Computed values

We ran HSE06+D3 on KClO4 (Pnma) and found that its static dielectric constant is 5.6. When it is measured, the static permittivity is 5.9 (295 K, dielectric measurement at 2 MHz).